First-principles data

compound & space group & system & method & remark & result & lab value \\
\hline
Sc$_{2}$Ge$_{2}$S$_{5}$ & P$\bar{3}$m1, trigonal & - & PBE+D2 & - & hole mass (harmonic mean over directions) 0.573 m_e & - \\
La5Bi3 & P63/mcm & - & PBEsol & - & calculated band gap 0.00 eV & - \\
hexagonal Ag2O & P-3m1 & +3% biaxial strain in the (0001) plane & LDA & - & volume 13.7 Å³/atom & unstrained Ag2O (Pn-3m): volume 17.98 Å³/atom (diffraction) \\
HfNbTi2Si4 & Pmm2 & - & PBE & - & formation energy -0.46 eV/atom & - \\
SrZn$_{2}$As$_{2}$ & P$\bar{3}$m1, trigonal & - & SevenNet-0 (machine-learned potential) & - & volume 23.2 Å³/atom & - \\
NaNbS$_{2}$ & P6$_{3}$/mmc, hexagonal & -3.6% biaxial strain in the (10-10) plane & PET-MAD-S 1.6 (machine-learned potential) & without LO-TO splitting & highest zone-center phonon 428 cm-1 & - \\
Sr$_{2}$Co$_{2}$Zn$_{5}$F$_{18}$ & P$\bar{1}$, triclinic & - & r2SCAN & - & largest spin moment on one atom 2.760 μB & - \\
Cr$_{4}$VN$_{5}$ & R$\bar{3}$m, rhombohedral & - & PET-OMat-S (machine-learned potential) & - & volume 8.8 Å³/atom & - \\
In7AlP3Sb5 & P3m1 & - & PET-OMAD-S (machine-learned potential) & - & volume 30.2 Å³/atom & - \\
Ca2ZrTiO6 & Amm2 & on the lattice of Sr2ZrTiO6 & PBE & doubtful & hole mass (harmonic mean over directions) 1.665 m_e & - \\
Hf$_{2}$ZrSiO$_{8}$ & Cm, monoclinic & at 7.5 GPa & PBE & - & calculated smallest direct gap 3.632 eV & - \\
YSc$_{2}$InN$_{4}$ & I4/mmm, tetragonal & - & HSE06 & - & calculated band gap 1.59 eV & - \\